{"formula": "ordered Zr₀.₅Ti₀.₅Br₃", "sg": "P-1", "xc": "r2SCAN+U+rVV10", "mean atomic volume [Å³/atom]": 30.6}
{"formula": "YCoAl", "sg": "Pnma", "xc": "DFT-r2SCAN", "mean atomic volume [Å³/atom]": 17.9}
{"formula": "Na4PuO5", "sg": "I4/m", "xc": "r2SCAN+U", "mean atomic volume [Å³/atom]": 12.8}
{"formula": "Au3In2", "sg": "P-3m1", "xc": "DFT-r2SCAN", "mean atomic volume [Å³/atom]": 21.2}
{"formula": "Ta₅Mo₃", "sg": "P2/m", "xc": "DFT-r2SCAN", "mean atomic volume [Å³/atom]": 17.0}
{"formula": "Ag₂PdGaF₆", "sg": "P-1", "xc": "DFT-r2SCAN", "mean atomic volume [Å³/atom]": 13.2}
{"formula": "Ba₂EuPuO₆", "sg": "P2₁/c", "xc": "r2SCAN+U", "mean atomic volume [Å³/atom]": 16.7}
{"formula": "NiNSe", "sg": "P2₁/c", "xc": "r2SCAN+rVV10", "mean atomic volume [Å³/atom]": 17.3}
{"formula": "C₁₁H₁₆N₂O₃", "sg": "P-1", "xc": "r2SCAN+rVV10", "mean atomic volume [Å³/atom]": 8.1}
{"formula": "PrSI", "sg": "R-3m", "xc": "r2SCAN+rVV10", "mean atomic volume [Å³/atom]": 34.4}
{"formula": "SrCaMgSbP", "sg": "Cmc2₁", "xc": "r2SCAN+rVV10", "mean atomic volume [Å³/atom]": 28.3}
{"formula": "Sr₂Ni₁₆Ga", "sg": "R3m", "xc": "DFT-r2SCAN", "mean atomic volume [Å³/atom]": 13.0}
{"formula": "Nb2SiC", "sg": "P63/mmc", "xc": "DFT-r2SCAN", "mean atomic volume [Å³/atom]": 13.9}
{"formula": "Co₂Ni₉Zn", "sg": "P4/mmm", "xc": "DFT-r2SCAN", "mean atomic volume [Å³/atom]": 10.7}
{"formula": "NbNiRu₂", "sg": "P4/mmm", "xc": "DFT-r2SCAN", "mean atomic volume [Å³/atom]": 13.7}
{"formula": "C8H6Cl2LiN2O5", "sg": "P-1", "xc": "r2SCAN+rVV10", "mean atomic volume [Å³/atom]": 11.6, "experiment": "volume = 12.07 Å³/atom (120 K, diffraction)"}
{"formula": "Ca₃ScAg₄", "sg": "P4/mmm", "xc": "DFT-r2SCAN", "mean atomic volume [Å³/atom]": 23.6}
{"formula": "MgZr₂Pt", "sg": "P4mm", "xc": "DFT-r2SCAN", "mean atomic volume [Å³/atom]": 20.2}
{"formula": "MnGa₂Br₄Cl₄", "sg": "C2/m", "xc": "r2SCAN+U+rVV10", "mean atomic volume [Å³/atom]": 28.1}
{"formula": "Ba₂Ag₆ZnGa", "sg": "R-3m", "xc": "DFT-r2SCAN", "mean atomic volume [Å³/atom]": 24.9}
{"formula": "SrAg₄As₂", "sg": "P4₂/mnm", "xc": "DFT-r2SCAN", "mean atomic volume [Å³/atom]": 20.6}
{"formula": "BaMg₂IrZn", "sg": "P4/mmm", "xc": "DFT-r2SCAN", "mean atomic volume [Å³/atom]": 25.5}
{"formula": "Rb₂GaBS₄", "sg": "Fddd", "xc": "r2SCAN+rVV10", "mean atomic volume [Å³/atom]": 25.7}
{"formula": "Ba₃P", "sg": "Cmcm", "xc": "r2SCAN+rVV10", "mean atomic volume [Å³/atom]": 42.4}